1. In₂AsP (space group I4̄2d, No. 122): AMSET without the carriers' screening of phonons (r2SCAN's bands fitted to HSE06's, with spin-orbit coupling) mobility of holes at 600 K by AMSET 66 cm²/(V s), peak power factor with holes at 600 K by AMSET 36.5 μW/(cm K²), Seebeck coefficient with 10¹⁹ holes per cm³ at 600 K by AMSET 381 μV/K, peak figure of merit with holes at 600 K for an assumed lattice 0.91, mobility of holes at 600 K by AMSET along the second-best axis 65 cm²/(V s), rate at which polar phonons scatter holes in the pure crystal at 600 K 46.5 per ps
2. BaNb₈O₁₄ (space group Pbam, No. 55): Boltzmann equation in r2SCAN share of the lattice thermal conductivity that is tunnelling between modes at 300 K by the Boltzmann equation in r2SCAN 6.85 %, ratio of the best direction's lattice thermal conductivity to the worst's at 300 K by the Boltzmann equation in r2SCAN 1.46, lattice thermal conductivity in its worst direction at 300 K by the Boltzmann equation in r2SCAN 5.38 W/(m K), mean width of the phonons, as a share of their frequency, at 300 K by the Boltzmann equation in r2SCAN 1.25 %, mean lattice thermal conductivity in r2SCAN at 300 K 6.52 W/(m K)
3. Zr₂PS₂ (space group R3̄m, No. 166): phonons alone in PBEsol, at 300 K mean free path of electrons at 300 K 3.4 nm
4. NbO₂F (space group Cc, No. 9): DFT-r2SCAN density 4.03 g/cm³, energy above competing phases 37 meV/atom, cohesive energy 6.31 eV/atom; vs expt.: NbO2F (cubic, Pm-3m): density = 4 g/cm³ (298 K)
5. Ir₂AgGa (space group P4/mmm, No. 123): r2SCAN, from the Fermi surface mean plasma frequency 6.56 eV
6. Sr₂Sn (space group Pnma, No. 62): DFT-HSE06 volume 38 Å³/atom; vs expt.: volume = 37.94 Å³/atom (diffraction)
7. Hf₂SnC MAX phase (space group P6₃/mmc, No. 194): DFT-r2SCAN net magnetic moment 0.0 μB/atom
8. Cu2ZnSiSe2S2 (space group Pc): DFT-r2SCAN volume 19 Å³/atom
9. MgGeAs2 (space group I-42d): r2SCAN+rVV10 lattice thermal conductivity in its best direction at 300 K by the Boltzmann equation in r2SCAN 15.96 W/(m K), rise in the lattice thermal conductivity in r2SCAN with dispersion forces at 300 K with one isotope of each element 2.16 %
10. Mg₂ZnTe₃ (space group Cc, No. 9): AMSET without the carriers' screening of phonons (r2SCAN's bands fitted to HSE06's, with spin-orbit coupling) mobility of holes at 900 K by AMSET 9 cm²/(V s), peak power factor with holes at 900 K by AMSET 10.5 μW/(cm K²), Seebeck coefficient with 10¹⁹ holes per cm³ at 900 K by AMSET 463 μV/K, peak figure of merit with holes at 900 K for an assumed lattice 0.68, mobility of holes at 900 K by AMSET along the second-best axis 9 cm²/(V s), rate at which polar phonons scatter holes in the pure crystal at 900 K 217.4 per ps
11. Ca2GeO4 (space group P-3m1): DFT-r2SCAN volume 15 Å³/atom; vs expt.: Ca2GeO4 (Pnma): volume = 14.46 Å³/atom (295 K, diffraction)
12. ilmenite CdSnO3 (space group R-3): r2SCAN's bands fitted to HSE06's (with spin-orbit coupling) band gap of the bands used, in HSE06 with spin-orbit coupling 2.79 eV
13. CaNdYBeO5 (space group Pna21): DFT-r2SCAN formation energy -3.5 eV/atom
14. CaRhSn₂ (space group Cmcm, No. 63), (010) facet: DFT-r2SCAN work function 3.0 eV
15. orthopyroxene LiScGe₂O₆: DFT-r2SCAN shear modulus 54 GPa, Young's modulus 135 GPa
16. BaSrHfZrO₆ (space group F4̄3m, No. 216): PBE0 formation energy -3.4 eV/atom